Simulation summary

Formula & Space group & Functional & Remark & Result & measured \\
\hline
BiInSe₃ & Cmc2₁ & HSE06 & - & calculated Eg^dir 1.73 eV; calculated band gap with SOC 1.02 eV & BiInSe3 (alloy, R-3m): band gap 0.85 eV (film, optical) \\
chalcopyrite CuGaTe2 & I-42d & HSE06 & - & calculated Eg^dir 1.38 eV & band gap 1.24 eV (300 K, p-type) \\
AuCsSeTe₂ & C2/c & HSE06 & - & calculated Eg^dir 1.39 eV & - \\
NaSi2N3 & Cmc21 & HSE06 & - & calculated Eg^dir 5.84 eV; mass density 3.19 g/cm³; formation energy with respect to competing phases -126 meV atom⁻¹ & - \\
As₄BeCdGe₂ & I4̄ & HSE06 & - & calculated Eg^dir 1.11 eV & - \\
ordered Sb₂Se₂.₆₂₅S₀.₃₇₅ & P1̄ & HSE06 & - & calculated Eg^dir 1.53 eV & - \\
marcasite P₂Ru & - & HSE06 & - & calculated Eg^dir 1.78 eV; calculated band gap with SOC 1.07 eV & optical gap 0.8 eV (298 K) \\
RbLiNd2Mo4O16 & C2/c & HSE06 & 4f levels left out & calculated Eg^dir 4.83 eV & - \\